Calculated properties

Formula, Space group, System, Method, Result, experiment
ordered CuAl₀.₅Ga₀.₅O₂, P3̄m1, -, DFT (PBE), elastic constant C33 485.7 GPa; elastic constant C44 33.82 GPa; Poisson's ratio (Hill average) 0.313; longitudinal speed of sound in a polycrystal 6.729 km/s; transverse speed of sound in a polycrystal 3.510 km/s; elastic Debye temperature 528.2 K, -
MoSTe, P6₃mc, -, vdW-DF, elastic constant C33 29.03 GPa; elastic constant C44 7.39 GPa, -
ordered InGa₀.₅Al₀.₅S₃, P6̄m2, -, DFT (PBEsol), elastic constant C33 152.5 GPa; elastic constant C44 40.05 GPa; Poisson's ratio (Hill average) 0.338; longitudinal speed of sound in a polycrystal 5.428 km/s; transverse speed of sound in a polycrystal 2.685 km/s; elastic Debye temperature 327.1 K, -
ordered In₀.₇₅Al₀.₂₅N, P3m1, -, DFT (PBE), elastic constant C33 241.9 GPa; elastic constant C44 49.17 GPa; Poisson's ratio (Hill average) 0.304; Vickers hardness (empirical estimate) 8.616 GPa; longitudinal speed of sound in a polycrystal 5.856 km/s; transverse speed of sound in a polycrystal 3.105 km/s, -
ordered Hf₀.₅Ti₀.₅S₂, P3̄m1, -, r2SCAN+rVV10, elastic constant C33 38.06 GPa; elastic constant C44 11.81 GPa; Poisson's ratio (Hill average) 0.212, -
WSSe, P3̄m1, -, GFN1-xTB (tight binding), elastic constant C33 80.54 GPa; elastic constant C44 14.54 GPa; Poisson's ratio (Hill average) 0.232, -
TiSSe, P-3m1, -, rev-vdW-DF2, elastic constant C33 44.99 GPa; elastic constant C44 17.07 GPa; Poisson's ratio (Hill average) 0.206, -
Ca2AsCl, P3m1, -, DFT-LDA, elastic constant C33 74.24 GPa; elastic constant C44 3.28 GPa; Poisson's ratio (Hill average) 0.377, -
HfS₂, P3̄m1, fixed HfSe₂ cell, DFT-LDA, elastic constant C33 4.39 GPa; elastic constant C44 5.04 GPa, -
ordered Si₀.₅Ge₀.₅, P3m1, -, GFN1-xTB (tight binding), elastic constant C33 144.0 GPa; elastic constant C44 35.62 GPa; Poisson's ratio (Hill average) 0.281; Vickers hardness (empirical estimate) 6.022 GPa; longitudinal speed of sound in a polycrystal 6.010 km/s; transverse speed of sound in a polycrystal 3.316 km/s, -
ordered AlP₀.₅As₀.₅, P3m1, -, DFT-LDA, elastic constant C33 167.1 GPa; elastic constant C44 36.01 GPa; Poisson's ratio (Hill average) 0.269; Vickers hardness (empirical estimate) 6.697 GPa; longitudinal speed of sound in a polycrystal 6.683 km/s; transverse speed of sound in a polycrystal 3.759 km/s, -
Ba₂SnZrO₆, P4/mmm, -, DFT (PBE), elastic constant C33 276.0 GPa; elastic constant C44 88.76 GPa, -
Hf3BC2, I4/mmm, -, DFT (PBE), elastic constant C33 466.7 GPa; elastic constant C44 131.0 GPa, -
ZrSnTe, P4/nmm, -, DFT (PBE), elastic constant C33 163.9 GPa; elastic constant C44 52.00 GPa; Poisson's ratio (Hill average) 0.235; longitudinal speed of sound in a polycrystal 4.517 km/s; transverse speed of sound in a polycrystal 2.657 km/s; elastic Debye temperature 301.1 K, -
ordered Ge₀.₂₅Si₀.₇₅C, P3m1, -, GFN1-xTB (tight binding), elastic constant C33 425.9 GPa; elastic constant C44 107.8 GPa, -
YGaN2, P3m1, -, DFT (PBE), elastic constant C33 173.6 GPa; elastic constant C44 31.25 GPa; Poisson's ratio (Hill average) 0.356; longitudinal speed of sound in a polycrystal 5.741 km/s; transverse speed of sound in a polycrystal 2.711 km/s; elastic Debye temperature 367.1 K, -
ordered MgSn₀.₇₅Si₀.₂₅As₂, P3m1, -, DFT (PBE), elastic constant C33 77.06 GPa; elastic constant C44 13.93 GPa, -
GaP, R3̄m, -, DFT (PBE), elastic constant C33 164.8 GPa; elastic constant C44 41.40 GPa; Poisson's ratio (Hill average) 0.212; Vickers hardness (empirical estimate) 7.091 GPa; longitudinal speed of sound in a polycrystal 5.738 km/s; transverse speed of sound in a polycrystal 3.469 km/s, "GaP (F-43m): Poisson's ratio = 0.31 (single crystal), nanoindentation hardness = 11 GPa (Berkovich tip), longitudinal speed of sound = 6.32 km/s (298 K), transverse speed of sound = 3.75 km/s"
ordered Al₀.₂₅In₀.₇₅P₀.₂₅Sb₀.₇₅, R3m, -, r2SCAN meta-GGA, elastic constant C33 98.97 GPa; elastic constant C44 23.43 GPa; Poisson's ratio (Hill average) 0.278; Vickers hardness (empirical estimate) 4.061 GPa; longitudinal speed of sound in a polycrystal 4.131 km/s; transverse speed of sound in a polycrystal 2.290 km/s, -
2H-WSe₂, -, -, r2SCAN+rVV10, elastic constant C33 47.73 GPa; elastic constant C44 16.08 GPa; Poisson's ratio (Hill average) 0.205, "WSe2 (2H, P63/mmc): C33 = 52.1 GPa (few layers, 300 K, Raman spectroscopy with linear chain analysis), C44 = 18.6 GPa (few layers, 300 K, Raman spectroscopy with linear chain analysis)"
Zr₃Si₃N₈, R3, -, DFT (PBE), elastic constant C33 360.2 GPa; elastic constant C44 65.67 GPa; Poisson's ratio (Hill average) 0.333; longitudinal speed of sound in a polycrystal 6.971 km/s; transverse speed of sound in a polycrystal 3.489 km/s; elastic Debye temperature 508.5 K, -
Cu₂ZnTiS₄, I4̄2m, -, vdW-DF-cx, elastic constant C33 97.78 GPa; elastic constant C44 19.75 GPa, -
In₂BAs₃, P3m1, -, DFT (PBE), elastic constant C33 138.9 GPa; elastic constant C44 26.78 GPa; Poisson's ratio (Hill average) 0.312; Vickers hardness (empirical estimate) 3.745 GPa; longitudinal speed of sound in a polycrystal 4.153 km/s; transverse speed of sound in a polycrystal 2.171 km/s, -
ZrSe₂, P3̄m1, -, optB88-vdW, elastic constant C33 37.15 GPa; elastic constant C44 10.20 GPa; Poisson's ratio (Hill average) 0.227, -